UK2O4 (Cmmm)
functional: GAM
remark: doubtful
harmonic mean of the directional hole effective masses: 5.463 mₑ

K2CP2 (C2/m)
functional: r²SCAN
remark: doubtful
harmonic mean of the directional hole effective masses: 1.507 mₑ

CuLuO2 (R-3m)
functional: r²SCAN
remark: doubtful
harmonic mean of the directional hole effective masses: 2.253 mₑ

AuLaCaSSe2 (Cmcm)
functional: GGA-PBEsol
harmonic mean of the directional hole effective masses: 0.795 mₑ

Pd2Ba2TeSeO12 (C2)
functional: GGA-PBEsol
harmonic mean of the directional hole effective masses: 3.349 mₑ
G_H: 41.46 GPa
E_VRH: 109.5 GPa
Poisson's ratio ν_H in the Hill approximation: 0.321
v_L (polycrystal): 5.300 km s⁻¹

Sr2SeI2 (P-3m1)
functional: LDA
harmonic mean of the directional hole effective masses: 0.656 mₑ
median optical excitation energy: 6.113 eV

K4Pb4As2SbP (Cm)
functional: GGA-PBEsol
harmonic mean of the directional hole effective masses: 0.458 mₑ

VCu2NaS4 (P-42m), +1.2% uniaxial strain along [110]
functional: TM
remark: doubtful
harmonic mean of the directional hole effective masses: 0.847 mₑ

Ca3Al3Ge2NbO14 (P321)
functional: TASK
harmonic mean of the directional hole effective masses: 2.656 mₑ

Ba2LaTaO6 (R-3), +1.5% uniaxial strain along [1-100]
functional: r²SCAN
remark: doubtful
harmonic mean of the directional hole effective masses: 1.655 mₑ

cinnabar (HgS) (P3221), +4.5% shear strain between [1-100] and [11-20]
functional: rev-vdW-DF2
harmonic mean of the directional hole effective masses: 0.922 mₑ
strain energy E_s: 2.228 meV per atom
shearing stress (τ): 0.655 GPa

C4O6 (P21/c)
functional: rVV10
remark: doubtful
harmonic mean of the directional hole effective masses: 5.076 mₑ

InRbI4O12 (C2)
functional: r²SCAN
remark: doubtful
harmonic mean of the directional hole effective masses: 3.020 mₑ

TlKO (C2/m)
functional: r²SCAN
harmonic mean of the directional hole effective masses: 1.566 mₑ

C24H16S2 (P21/c), at 2 GPa
functional: r²SCAN+D3(BJ)-ATM
harmonic mean of the directional hole effective masses: 2.264 mₑ

Bi2RaO6 (P-31m), on the lattice of RaSb2O6
functional: TASK
harmonic mean of the directional hole effective masses: 2.143 mₑ

ZrIn2I6 (R-3)
functional: GGA-PBEsol
remark: doubtful
harmonic mean of the directional hole effective masses: 0.720 mₑ

Sc4In3N7 (I4/mmm), I4/mmm order with 57% unlike pairs
functional: vdW-DF-C09
harmonic mean of the directional hole effective masses: 0.554 mₑ

Pb2SiS4 (P21/m)
functional: GGA-PBEsol
remark: doubtful: two programs disagree under PBEsol
harmonic mean of the directional hole effective masses: 0.544 mₑ

ordered Mg0.4Zn0.6O (Imm2), -3% biaxial strain in the (001) plane
functional: r²SCAN
remark: doubtful
harmonic mean of the directional hole effective masses: 0.930 mₑ

C2H5O3Re (P21/c), at 1.5 GPa
functional: SCAN
remark: doubtful
harmonic mean of the directional hole effective masses: 6.016 mₑ

CSe2 (P42/mnm)
functional: rVV10
remark: doubtful
harmonic mean of the directional hole effective masses: 0.965 mₑ

Ba3OS2 (P-3m1), P3m1 order with 17% unlike pairs
functional: PBEsol+D3
harmonic mean of the directional hole effective masses: 0.682 mₑ

Mg2Ga2O5 (P63/mmc), on the lattice of Mg2In2O5
functional: SCAN
remark: doubtful
harmonic mean of the directional hole effective masses: 3.974 mₑ

MgCdHg2S4 (Pmm2)
functional: GGA-PBEsol
harmonic mean of the directional hole effective masses: 0.245 mₑ
G_H: 16.59 GPa
E_VRH: 45.56 GPa
Poisson's ratio ν_H in the Hill approximation: 0.373
v_L (polycrystal): 3.808 km s⁻¹

NbYbO4 (I41/amd)
functional: GGA-PBEsol
remark: 4f levels left out
harmonic mean of the directional hole effective masses: 1.389 mₑ
G_H: 39.26 GPa
E_VRH: 108.2 GPa
single-crystal elastic constant C11: 252.8 GPa
single-crystal elastic constant C12: 86.94 GPa

ordered NaIn0.5Al0.5S2 (I-4)
functional: LDA+SOC
harmonic mean of the directional hole effective masses: 0.702 mₑ

CoCs2SeSF (Cm)
functional: GGA-PBEsol
remark: doubtful: it relaxed to a cell whose proportions differ from the given one's by over 8%
harmonic mean of the directional hole effective masses: 2.620 mₑ
G_H: 27.67 GPa
E_VRH: 70.54 GPa
single-crystal elastic constant C11: 95.46 GPa
single-crystal elastic constant C12: 31.31 GPa

C26H12S8 (P-1), at 1 GPa
functional: vdW-DF
remark: doubtful
harmonic mean of the directional hole effective masses: 1.004 mₑ

Al2Se3 (Imm2)
functional: AM05
harmonic mean of the directional hole effective masses: 0.914 mₑ

delafossite AlCuO2 (R-3m), -1% uniaxial strain along [0001]
functional: LDA
remark: doubtful
harmonic mean of the directional hole effective masses: 2.532 mₑ
experiment: unstrained AlCuO2 (delafossite 3R, R-3m): hole mass 0.6 m_e (single crystal, in the basal plane, 300 K, ARPES)

SnPbS2 (Amm2), -0.5% biaxial strain in the (001) plane
functional: LDA
remark: doubtful: the gap is so narrow that the bands may be inverted
harmonic mean of the directional hole effective masses: 0.152 mₑ